DFT results

| Formula | Symmetry | System | Theory | Result | experiment |
|---|---|---|---|---|---|
| InHf₂C MAX phase | P6₃/mmc | - | B3LYP | volume 18.1 Å³ per atom | - |
| hP12-WB₂ | - | - | revPBE | lattice constant a 3.028 Å; lattice constant c 14.097 Å | a = 2.981 Å (powder, 300 K, X-ray diffraction) |
| monoclinic NiP₂ | - | based on the r2SCAN crystal structure | CAM-B3LYP | calculated least direct gap 4.26 eV | optical gap = 0.73 eV (298 K) |
| rock-salt AgF | Fm-3m | - | AM05 | TO phonon at Γ 174 cm⁻¹ | zone-centre TO phonon = 5.1 THz (NaCl structure) |
| Mo₅Ge₃ | P6₃/mcm | - | revTPSS | net moment 0.00 μB per atom | - |
| IrEuGe₃ | I4mm | - | RPBE | elastic constant C33 146 GPa; elastic constant C44 35.1 GPa; elastic constant C66 38.2 GPa | - |
| CsIO₃ | R3m | - | optB88-vdW | energy of formation -1.13 eV per atom | CsIO3 (phase not stated): formation enthalpy = -526.3 kJ/mol (298 K) |
| rock-salt CaO | Fm-3m | - | PBE+D3 | volume 13.7 Å³ per atom | volume = 13.92 Å³/atom (298 K, diffraction) |
| antifluorite K₂Se | - | - | BLYP | energy of formation -1.23 eV per atom | formation enthalpy = -373 kJ/mol (CaF2 structure (C1), 298 K) |
| α-LiBO₂ | - | - | r2SCAN+D4 | volume 9.0 Å³ per atom | volume = 9.26 Å³/atom (diffraction) |
| LaB₆ | Pm3̄m | - | optB86b-vdW | bulk modulus 176 GPa | bulk modulus = 173 GPa (CaB6 type) |
| Pb₇O₇BBr₃ | C2/c | - | vdW-DF-cx | energy of formation -1.34 eV per atom | - |